PBEsol gives trigonal Cs2Li4MoO6 (P-3m1) a mh* (harmonic average over directions) of 1.983 m_e.
PBEsol predicts that W4Nb5 (P-3m1) has a cell volume per atom of 17 A^3/atom.
PBEsol gives trigonal Mn3Co5Ni2 (P3m1) (lattice fixed to that of Mn3Co5Pd2) a DOS spin polarization near EF of -13.94 %.
r2SCAN predicts that orthorhombic NbMoAuAl5 (Pmm2) has a bulk modulus B of 150 GPa.
MACE-MPA-0 (machine-learned potential) predicts that corundum-type Mg4Ta2O9 (+0.75% (0001) biaxial strain) has a cell volume per atom of 11 A^3/atom. Experiment gives unstrained Mg4Ta2O9 (P-3c1) a volume of 10.82 Å³/atom (diffraction).
PBEsol predicts that orthorhombic Zr2NiRu (Pmc21) has a cell volume per atom of 17 A^3/atom.
TASK predicts that Pb3Zn3Se5Te (P3m1) has a me* of 0.89 m_e.
PET-OMat-S (machine-learned potential) gives orthorhombic WIrCo2 (Cmcm) a formation energy from the elements of -0.2 eV atom⁻¹.
PBEsol predicts that Na2AgAuSe2 (P-6m2) has a computed VBM–CBM gap of 0.0 eV.
HSE06+D3(BJ) predicts that monoclinic C20H14N2S6 (P21/c) (4.5 GPa) has a min. optical phonon freq. at Γ (imag. as negative) of 46.59 cm⁻¹.
r2SCAN+D3(BJ) gives hexagonal SrHOF (P63mc) a computed lowest direct band-gap energy E_dir of 5.397 eV.
HSE12s gives CsKInBi (R3m) (at 1.5 GPa) a computed VBM–CBM gap of 0.7 eV.